When RhAuRb2F6 (space group Fm-3m, cubic) is calculated with DFT (r2SCAN), the E_f is -2.07 eV atom⁻¹.

When Pb3STe2 (space group Immm, orthorhombic) is calculated with PET-OMat-S (machine-learned potential), the average volume per atom is 32.6 Å3/atom.

We ran hybrid DFT (HSE06) on ordered Cd0.25Zn0.5Hg0.25Se (space group I-4, tetragonal) and found that its calculated minimum vertical band gap is 1.381 eV and its hole conductivity effective mass (directional harmonic mean) is 0.232 m₀.

We ran DFT-PBEsol on Ti4Pd3Au (space group Pm) and found that its E_f is -0.50 eV atom⁻¹.

When Ti3V3MoMn (space group R-3) is calculated with hybrid DFT (HSE06), the density of states within about 0.4 eV of the Fermi energy is 0.682 states/eV per atom.

We ran PET-OMat-S (machine-learned potential) on VTiZr4N6 (space group Amm2, orthorhombic) and found that its wavenumber of the lowest-lying optical phonon at the Brillouin zone centre (negative if imaginary) is 108.1 cm-1.

We ran MN15 on orthorhombic MgSiN2 (space group Pna21, orthorhombic) and found that its calculated VBM–CBM gap is 7.28 eV. As measured, it has a band gap of 5.6 eV (X-ray emission and absorption).

When Ir2Co3Si5 (space group C2/m, monoclinic) is calculated with DFT (r2SCAN), the unit cell dimension a is 13.05 Å, the unit-cell parameter b is 3.612 Å, the lattice constant c is 5.334 Å, the calculated density is 9.779 g/cc, the avg. NN distance r_NN is 2.315 Å and the angle β between the conventional lattice vectors a and c is 108.6 deg.

We ran MACE-MPA-0 (machine-learned potential) on Rb6OSe2 (space group P-3m1, trigonal) and found that its wavenumber of the lowest-lying optical phonon at the Brillouin zone centre (negative if imaginary) is -33.75 cm-1.

We ran DFT (r2SCAN) on Ti6AlGa2N3 (space group C2/m) (on the lattice of Zr6AlGa2N3) and found that its avg. NN distance r_NN is 2.390 Å and its average nearest-neighbor distance at the 3-coordinate Ti site is 2.157 Å.

When A15 SnNb3 (space group Pm-3n, cubic) ([001] axis strained uniaxially by +0.8%) is calculated with DFT-PBEsol, the average volume per atom is 18.2 Å3/atom. Experimentally, unstrained SnNb3 (Pm-3n) has a volume of 18.49 Å³/atom (diffraction).

We ran GAM on Cu2GeTe3 (space group Fdd2, orthorhombic) and found that its density of states within about 0.4 eV of the Fermi energy is 0.234 states/eV per atom.

We ran DFT (LDA) on In2Ir2Ca (space group I4/mmm, tetragonal) (I4/mmm before relaxation) (remark: doubtful: it includes the strain energy of another functional's geometry) and found that its ΔE relative to Fmmm is 1.26 meV atom⁻¹.

When La4H11F (space group Cm, monoclinic) is calculated with PET-MAD-S 1.6 (machine-learned potential), the E_f is -0.98 eV atom⁻¹.

When YLaO3 (space group R-3, rhombohedral) (P = 9 GPa) is calculated with hybrid DFT (HSE06), the ΔV/V is -6.621 %.

When Ru3CoAgAl4 (space group Fmm2) is calculated with hybrid DFT (HSE06) (remark: doubtful: the average over energy may be far from the value at the Fermi level itself, and can even change the other way), the density of states within about 0.2 eV of the Fermi energy is 0.269 states/eV per atom.

We ran SCAN+rVV10 on C10F4N4S4 (space group P21/c, monoclinic) and found that its effective mass of electrons is 4.61 m₀.

We ran DFT-PBEsol on Sn2Au3Ni3 (space group Pm, monoclinic) (-0.8% (001) biaxial strain) and found that its average volume per atom is 15.4 Å3/atom.

When SiGe (space group Pmma) is calculated with GFN1-xTB (tight binding), the average volume per atom is 23.1 Å3/atom.

When Al4InN2P3 (space group R3m, rhombohedral) is calculated with DFT (r2SCAN), the E_f is -0.64 eV atom⁻¹.

We ran MACE-MPA-0 (machine-learned potential) on MgCa4Sr (space group P4/mmm, tetragonal) (remark: without LO-TO splitting) and found that its highest optical phonon frequency at Γ is 176 cm-1.

When La3Tl4Sn2 (space group C2/m) is calculated with DFT (r2SCAN), the E_f is -0.59 eV atom⁻¹.

We ran MS1 on Cd2GeSe4 (space group I-4) and found that its calculated minimum vertical band gap is 1.412 eV.

We ran PBEsol+DMFT on TaW6Ti (space group P4/mmm) and found that its max. long-lived d moment (PM state) is 0.082 μ_B, its highest instantaneous on-site magnetic moment of the d electrons is 1.587 μ_B and its mass enhancement m*/m is 1.022.

We ran HSE06+D3 on C6H6In2F2S4 (space group P-1, triclinic) (P = 1 GPa) (remark: doubtful) and found that its hole conductivity effective mass (directional harmonic mean) is 3.980 m₀.

When K2TeO4 (space group I4/mmm, tetragonal) is calculated with DFT (r2SCAN), the effective mass of electrons is 0.65 m₀.

When BiMnKCl6 (space group P312, trigonal) is calculated with PET-OMat-S (machine-learned potential), the G_VRH is 6.02 GPa, the polycrystalline Young's modulus (Hill) is 15.85 GPa, the elastic stiffness coefficient c11 is 31.87 GPa, the elastic stiffness coefficient c12 is 17.24 GPa, the elastic stiffness coefficient c13 is 9.03 GPa and the elastic stiffness coefficient c33 is 13.31 GPa.

When Hf3In2N4 (space group P-3m1, trigonal) is calculated with PET-OMat-S (machine-learned potential), the wavenumber of the lowest-lying optical phonon at the Brillouin zone centre (negative if imaginary) is 19.48 cm-1.

We ran rSCAN on FePbGe (space group P42/mcm) (remark: doubtful: it includes the strain energy of another functional's geometry) and found that its E_f is 0.31 eV atom⁻¹.

When La2Mg5Zn3 (space group C2) is calculated with DFT-PBEsol, the average volume per atom is 23.5 Å3/atom.

When In2Ga2SSe3 (space group Pm) (-1.2% biaxial strain in the (001) plane) is calculated with r2SCAN+D3(BJ), the effective mass of electrons is 0.19 m₀.

When Au3NO3Se (space group R3c) is calculated with DFT-PBEsol, the elastic stiffness coefficient c13 is 42.45 GPa, the elastic stiffness coefficient c33 is 76.15 GPa, the elastic stiffness coefficient c44 is 14.51 GPa, the Poisson's ratio (Voigt–Reuss–Hill average) is 0.406, the polycrystalline longitudinal elastic wave velocity v_l is 2.705 km s⁻¹ and the transverse elastic wave velocity in the polycrystal is 1.075 km s⁻¹.